Computed values

According to r2SCAN, NaSr2 (space group I4/mmm) has a volume per atom of 50.0 Å³ per atom.
According to r²SCAN+rVV10, BaPm2F8 (space group C2/m) has a volume per atom of 14.8 Å³ per atom.
According to r2SCAN, ErYAl (space group Pnma) has a volume per atom of 26.0 Å³ per atom.
Experimentally, AgSbS2 (C2/c) has a volume of 23.17 Å³/atom (diffraction). At the r²SCAN+rVV10 level, alpha-silver antimony sulfide (space group C2/c) shows a volume per atom of 23.2 Å³ per atom.
According to r2SCAN, Sc3Se (space group P-6m2) has a volume per atom of 23.5 Å³ per atom.
According to r2SCAN, TaSi (space group Pnma) has a volume per atom of 15.2 Å³ per atom.
At the r2SCAN level, Hf2TaGe2 (space group P4/mbm) shows a volume per atom of 17.9 Å³ per atom.
According to r2SCAN, ordered RhIn0.5Al0.5 (space group P4/mmm) has a volume per atom of 14.8 Å³ per atom.